Calculated properties

According to derived from a search for surface states (r2SCAN+rVV10), Mg2ZnBeTe4 in I-4 has a surface-to-bulk band gap ratio (semilocal DFT) of 96 %. At the DFT-r2SCAN level, Ca3Ga3SbSi2O14 in P321 shows a donor level depth EC − ED (hydrogenic model) of 25.8 meV, an effective donor Bohr radius aD of 12.8 Å and a static dielectric constant for point-charge screening of 22.7. At the DD-r2SCANH with spin-orbit coupling level, zinc molybdenum oxide in I-4 shows a calculated band gap Eg of 8.64 eV. Experiment gives ZnMoO4 (P2/c) an optical gap of 3.17 eV (at an unstated temperature, by optical absorption, on a powder of microcrystals). According to BEEF-vdW, on RPBE's structures, the (0001) Sc5Hf2Cd2B12 surface in P-3m1 (slab: large) has an adsorption energy ΔE_O calculated with the BEEF-vdW functional of 0.91 eV. According to r2SCAN+rVV10, AgCd2InS4 in Cm has a net magnetization of 0.00 Bohr magnetons per atom. At the DFT-r2SCAN level, the (201) Pd2AuAl surface in P4/mbm shows a surface energy γ of 1.40 J/m². According to r2SCAN+rVV10, the (110) Cs8(SH)4(SeH)3F surface in Pm has a surface energy γ of 0.25 J/m². At the DFT-r2SCAN level, the (010) Ba16TiOsW6O40 surface in Cm shows a surface energy γ of 1.03 J/m². At the r2SCAN+U level, V3(BO3)2 in Pnnm shows a shear elastic modulus of 67 GPa and an elastic modulus of 175 GPa. At the r2SCAN+U+rVV10 level, Tl2Ti2O5 in C2/m shows a mass per unit volume of 6.75 g/cm³ and a formation energy with respect to competing phases of 45 meV/atom. At the DFT-r2SCAN level, CsTa16C8P4Se8 in P-6m2 shows an atomic volume of 18.4 Å3/atom. At the r2SCAN+rVV10 level, perovskite barium zirconium trisulfide in Pnma shows a calculated Eg^dir of 1.34 eV. In experiments on it, the band gap is 1.85 eV (distorted perovskite, ceramic, optical measurement). At the DFT-r2SCAN level, the (001) La2Pa2TiN5 surface in Immm shows a surface energy γ of 0.35 J/m². At the DFT-r2SCAN level, the (10-10) FePdP surface in P-62m shows a work function of 4.67 eV. At the DFT-PBEsol level, Hf4C3O in Pm-3m shows a net magnetization of 0.00 Bohr magnetons per atom. According to DFT-r2SCAN, Ni6RuZn in I4_1/amd has a mass per unit volume of 9.69 g/cm³, a formation energy with respect to competing phases of 63 meV/atom, a cohesive energy Ec of 4.46 eV per atom and a total DOS at the Fermi energy of 1.01 per eV per atom.